Compound  Space group  Case  Method  Volume [Å³ per atom]  observed
gallium aluminum phosphide Ga6AlP7  R3m, rhombohedral  -  PET-MAD-S 1.6 (machine-learned potential)  20.3  -
GaAl5P6  P3m1  -  SevenNet-l3i5 (machine-learned potential)  20.9  -
Ta5VC3N3  Imm2, orthorhombic  -  PBEsol  11.4  -
ordered Mg0.5Cd0.5S0.5Se0.5  Pmm2, orthorhombic  ε_biax = -3% in the (001) plane  PBEsol  24.8  -
HfPtS2Se2  C2/m, monoclinic  -  PBE+D3(BJ)  21.1  -
cuprite cuprous oxide  -  under uniaxial strain of -1.5% in the [001] direction  PBE+D3(BJ)  12.9  unstrained Cu2O (Pn-3m): volume 12.96 Å³/atom (diffraction)
barium tin titanium oxide BaSnTi2O6  P4/mmm, tetragonal  -  PBEsol  12.3  -
magnesium manganese sulfide MgMn2S4  Fd-3m, cubic  under uniaxial strain of -1.5% in the [110] direction  PET-OMat-S (machine-learned potential)  19.9  -